Task: estimate the HISS result for monoclinic SrLaO$_{4}$ [Cm, #8].
Answer: calculated band gap 0.0 eV

Task: estimate the r2SCAN+D3(BJ) result for monoclinic In$_{2}$Sb$_{4}$TeSe$_{7}$ [Pm, #6] (remark: doubtful: it includes the strain energy of another functional's geometry).
Answer: formation energy -0.3 eV per atom

Task: estimate the HSE06 hybrid DFT result for InGa3AsSb3 [R3m] (remark: doubtful: it includes the strain energy of another functional's geometry).
Answer: formation energy -0.2 eV per atom

Task: estimate the vdW-DF-cx result for RhCu2Al3 [P4/mmm].
Answer: density of states within about 0.4 eV of the Fermi level 0.327 states/eV per atom

Task: estimate the HISS result for rhombohedral Au$_{4}$Zn [R$\bar{3}$m, #166].
Answer: density of states within about 0.2 eV of the Fermi level 0.199 states/eV per atom

Task: estimate the HSE12+SOC result for the (100) facet of tetragonal CuHg$_{2}$BS$_{4}$ [I$\bar{4}$, #82] (thickness t = 10.9 Å).
Answer: ionization energy 6.4 eV

Q: What does rVV10 give for Sb substituting for Te (site 1 of 4) in In8Te4Se3S [P3m1] (1 in 12)?
A: The substitution energy is 1.2 eV.

Q: What does vdW-DF3-opt2 give for tetragonal Rh$_{8}$Ni [I4/mmm, #139]?
A: The density of states within about 0.2 eV of the Fermi level is 1.574 states/eV per atom.

Task: estimate the HSE06 hybrid DFT result for the (010) facet of monoclinic ScNbO$_{4}$ (scandium niobate) [C2/c, #15] (thickness t = 15.7 Å) (remark: doubtful: the cells may differ in a second way, such as a distortion that only some of them made, so their differences needn't come from the stated change).
Answer: calculated band gap 5.0 eV
In experiments on ScNbO4 (P2/c), the optical gap is 4.8 eV (from a fit with excitons, not a Tauc plot, at room temperature, by diffuse reflectance, on a powder).

Q: What does HSE06 hybrid DFT give for a neutral Sn interstitial in ZrSn2O6 [P-31m] (27-atom cell)?
A: The calculated widest gap near the Fermi level is 2.010 eV and the calculated gap between filled and empty levels is 1.333 eV.

Q: What does HISS give for the (100) facet of orthorhombic Sr$_{2}$MgSb$_{2}$ [Cmc2$_{1}$, #36] (thickness t = 4.7 Å)?
A: The electron affinity is 3.0 eV.

Task: estimate the PET-MAD-S 1.6 (machine-learned potential) result for a neutral indium monovacancy in tetragonal YZnIn$_{2}$ [P4/mmm, #123] (32-atom simulation cell, with respect to the elemental phases).
Answer: formation energy 1.4 eV